How well do first-principles methods describe olivine-type NaGdGeO4?

### Net moment
| source | value | notes |
|---|---|---|
| DFT-r2SCAN | 0 μB/atom | calculated |
| PBE+U | 1 μB/atom | calculated |
| experiment | 1.01 μB | saturation moment per atom, polycrystal, in a saturating field, 0.4 K, saturation magnetisation in fields up to 7 T |